Computed values

crystal & symmetry & system & expt. & theory & remark & result \\
\hline
cubic CdTe & - & +1.6% axial strain along [001] at fixed cross-section & - & DFT (PBE) & - & ⟨d$_{NN}$⟩ 2.871 Å; shortest Te–neighbor distance in the first coordination shell 2.871 Å; longest Te bond length in the first coordination shell 2.871 Å \\
tin selenide SnSe$_2$ & - & sheet & - & r2SCAN meta-GGA & - & computed min. direct gap 1.454 eV \\
iron magnesium sulfide FeMg$_3$S$_8$ & R$\bar{3}$, no. 148 & - & - & DFT (PBEsol) & doubtful: the gap is so narrow that the bands may be inverted & m$_e$* 1.40 m_e \\
Zr-Sc-Au-Ga compound ZrScAuGa & F$\bar{4}$3m, no. 216 & - & - & PET-OMat-S (machine-learned potential) & - & lowest zone-center optical phonon frequency (negative if imaginary) 58.49 cm-1 \\
AlAs$_2$In$_5$N$_4$ & Cm, no. 8 & - & - & DFT (PBEsol) & - & E$_{form}$ -0.05 eV per atom \\
AgCuAl2 & P4mm & -1.5% uniaxial strain along [100] & - & PET-OMat-S (machine-learned potential) & - & E(ε) − E(0) 1.015 meV atom⁻¹; axial stress under uniaxial loading (tensile positive) -1.510 GPa \\
Eu-Ir-Pb compound EuIr$_2$Pb$_2$ & P4/nmm, no. 129 & - & - & PBE+U & - & E$_{form}$ -0.04 eV per atom \\
HfN$_8$Si$_5$ & I$\bar{4}$, no. 82 & +1.6% axial strain along [001] at fixed cross-section & - & GFN1-xTB (tight binding) & - & E(ε) − E(0) 2.166 meV atom⁻¹; axial stress under uniaxial loading (tensile positive) 3.897 GPa \\
PbSeTe$_4$Zn$_4$ & R3m, no. 160 & - & - & MACE-MPA-0 (machine-learned potential) & without LO-TO splitting & highest phonon wavenumber at q = 0 (without LO–TO splitting) 184 cm-1 \\
LaLuAl2O6 & I-42m & - & - & DFT (PBE) & - & E$_{form}$ -3.28 eV per atom \\
scandium lead niobium oxide ScPb$_2$NbO$_6$ & Amm2, no. 38 & - & - & MACE-MPA-0 (machine-learned potential) & - & lowest zone-center optical phonon frequency (negative if imaginary) 42.49 cm-1 \\
LiAlO2 & Pna21 & on the lattice of LiGaO2 & - & DFT (PBEsol) & - & total (electronic + ionic) dielectric constant 6.9 \\
magnesium tin zinc oxide MgSnZn$_2$O$_4$ & C2/m, no. 12 & - & - & PBE+D3(BJ) & - & m$_e$* 0.68 m_e \\
TiFe3Co2 & Cmmm & - & - & EAM (force field) & without LO-TO splitting & highest phonon wavenumber at q = 0 (without LO–TO splitting) 375 cm-1 \\
Pt2SeTe3 & C2/m & - & - & SevenNet-0 (machine-learned potential) & doubtful: it relaxed to a cell whose proportions differ from the given one's by over 8% & atomic volume 25.6 Å^3/atom \\
indium selenide In$_6$Se$_7$ & P2$_1$/m, no. 11 & -1.6% strain applied along the [010] axis & - & r2SCAN meta-GGA & - & longest Se bond length in the first coordination shell 3.159 Å; average transverse strain 0.513 % \\
niobium tungsten sulfide NbWS$_4$ & P$\bar{3}$m1, no. 164 & biaxial ε$_∥$ = -0.75%, (0001) plane & - & GFN1-xTB (tight binding) & - & density of electronic states g(E) within roughly 0.4 eV on either side of the Fermi level 0.497 states/eV per atom \\
ordered GaP$_{0.5}$Sb$_{0.5}$ & P4/mmm, no. 123 & - & - & DFT (PBEsol) & - & atomic volume 20.1 Å^3/atom \\
GeO$_8$SiSn$_2$ & Cmmm, no. 65 & +2.4% strain applied along the [001] axis & - & DFT-LDA & - & computed min. direct gap 1.226 eV \\
Cd$_2$MgSeTe$_2$ & Cm, no. 8 & -1.5% strain applied along the [010] axis & - & HSE06@PBE & - & computed min. direct gap 1.783 eV \\
NbMo2S3Se3 & P3m1 & +1.5% biaxial strain in the (0001) plane & - & r2SCAN+D3(BJ) & - & strain along the (0001) plane normal -0.660 % \\
trigonal Se & P3$_2$21, no. 154 & - & shear modulus 6.46 GPa (gray), Young's modulus 23.4 GPa (trigonal, isotropic value calculated from elastic data), C11 19.8 GPa (at room temperature, on a single crystal), C12 7.3 GPa (trigonal, single crystal, 298 K), C13 26.2 GPa (hexagonal, single crystal, 300 K) & DFT (PBE) & - & modulus of rigidity (Hill average) 6.40 GPa; Hill Young's modulus E$_H$ 15.67 GPa; single-crystal elastic constant C11 7.58 GPa; single-crystal elastic constant C12 2.50 GPa; single-crystal elastic constant C13 9.24 GPa \\
wurtzite OZn & P6$_3$mc, no. 186 & - & band gap 3.2 eV (300 K) & GW (G0W0@PBE) & - & computed energy band gap 2.08 eV \\
Sb2OS2 & - & sheet, +1.2% uniaxial strain in its plane, at right angles to a shortest lattice vector & - & PBEsol+D3 & - & ionization potential (IP) 5.28 eV \\
TaVO5 & Pmn21 & - & - & PBEsol+U & doubtful & m$_e$* 1.26 m_e \\
ordered Sn$_{0.125}$Si$_{0.875}$ & I$\bar{4}$2m, no. 121 & - & - & HSE06@PBE & - & computed min. direct gap 1.149 eV \\
Hg2BiBr & R-3m & at 4 GPa & - & DFT (PBE) & doubtful & c-axis length 22.12 Å \\
zirconium cobalt boride ZrCo$_3$B$_2$ & P6/mmm, no. 191 & - & - & r2SCAN meta-GGA & - & density of electronic states g(E) within roughly 0.2 eV on either side of the Fermi level 0.446 states/eV per atom \\
yttrium tantalum niobium oxide Y$_2$TaNbO$_8$ & C2, no. 5 & biaxial ε$_∥$ = +2%, (001) plane & - & DFT (PBEsol) & - & longest Y bond length in the first coordination shell 2.462 Å; strain along the (001) plane normal -1.710 % \\
gallium telluride GaTe & - & sheet & - & PBEsol+D3 & - & hole eff. mass (directional harmonic avg.) 2.242 m_e; in-plane ⟨Y$_{2D}$⟩ 59.11 N/m \\
Ni3Ag3Sn2 & Pmm2 & -0.8% uniaxial strain along [001] & - & DFT (PBE) & - & density of electronic states g(E) within roughly 0.2 eV on either side of the Fermi level 0.619 states/eV per atom; E(ε) − E(0) 0.197 meV atom⁻¹; axial stress under uniaxial loading (tensile positive) -0.296 GPa \\
BInN$_2$ & Pmm2, no. 25 & - & - & HSE06@PBE & - & computed min. direct gap 1.378 eV \\